According to hybrid DFT (HSE06), cubic Cs2AgGaCl6(110) surface (Fm-3m) (14.3 Å film) has a calculated minimum vertical band gap of 2.940 eV.
According to MACE-MPA-0 (machine-learned potential), tetragonal Pt4Ni3Pd3Cu2 (I4/mmm) has a transverse elastic wave velocity in the polycrystal of 2.162 km/s and a Debye temperature from elastic constants of 300.8 K.
At the DFT-PBEsol level, a neutral Ti-site vacancy in tetragonal titanium(IV) sulfide (I4/m) (36-atom cell, S-rich) shows a defect formation enthalpy ΔHf of 1.88 eV.
According to vdW-DF3-opt2, neutral interstitial Cu in trigonal BaSrGa4O8 (P-31m) (42-atom cell, from the pure elements) (remark: doubtful: it includes the strain energy of another functional's geometry) has a defect formation enthalpy ΔHf of 3.32 eV.
At the hybrid DFT (HSE06) level, a (001)-oriented surface of marrite (AgPbAsS3) (7.2 Å film) shows a surface energy σ of 0.21 J/m².
At the r2SCAN+D3(BJ) level, a neutral Te-site vacancy (site 2 of 3) in trigonal Pt5S4Se3Te3 (P3m1) (45-atom cell) shows an average outward breathing displacement of the defect's nearest neighbours of -0.043 Å and a largest atomic shift in the host crystal of 0.104 Å.
At the DFT-PBEsol level, tetragonal ZrV2B2 (I4/mmm) shows a unit-cell edge length a of 3.388 Å, a c-axis length of 9.907 Å, a density ρ of 6.269 g/cm3, a ⟨dNN⟩ of 2.149 Å and a minimum interatomic distance of 1.772 Å.
At the DFT-PBEsol level, I substituting for Se (site 2 of 2) in LaCu2BiO2Se2 (P4mm) (1 in 8) shows a calculated electronic gap between occupied and empty levels of 0.000 eV.
At the hybrid DFT (HSE06) level, trigonal CdGa2HfO6(11-20) surface (P-3m1) (6.8 Å film) shows a ⟨dNN⟩ of 1.921 Å, a slab thickness between the outermost nuclei of 5.475 Å and a minimum interatomic distance of 1.771 Å.
According to hybrid DFT (HSE06), scheelite lutetium orthovanadate(101) surface (4.5 Å film) has a ⟨dNN⟩ of 1.770 Å, a slab thickness between the outermost nuclei of 4.082 Å and a minimum interatomic distance of 1.665 Å.
At the DFT (r2SCAN) level, Ta-site Hf in hexagonal Ta2W2MoN5 (P-6m2) (1 in 8) (remark: doubtful: the cells may differ in a second way, such as a distortion that only some of them made, so their differences needn't come from the stated change) shows an energy of substitution of -1.49 eV.
At the rVV10 level, a sheet of MgI2 (R-3m) (3 layers) shows a cleavage energy Ecl of 0.27 J/m².
According to hybrid DFT (HSE06), the (010) surface of CsCl2 (C2/m) (11.8 Å film) has a conduction band minimum below the vacuum level of 3.46 eV.
At the rev-vdW-DF2 level, a nanosheet of monoclinic Hf2TiS4Se2 (C2/m) (1 layer) shows a valence band maximum below the vacuum level of 5.87 eV.
At the r2SCAN+rVV10 level, Cr-site Be in chromium gallium carbide MAX phase (1 in 16) (remark: doubtful) shows an energy of substitution of -0.85 eV.
According to DD-r2SCANH, Cu-site Rh (site 1 of 2) in kesterite-type CZGS (1 in 10) has a calculated largest energy gap near the Fermi level of 1.245 eV, a calculated electronic gap between occupied and empty levels of 1.245 eV, a net magnetic moment of the simulation cell (spin only) of 2 μB and a maximum local spin moment of 1.339 μB. Experimentally, undoped Cu2ZnGeS4 (I-4) has a band gap of 2.25 eV (single crystal, spectroscopic ellipsometry at room temperature).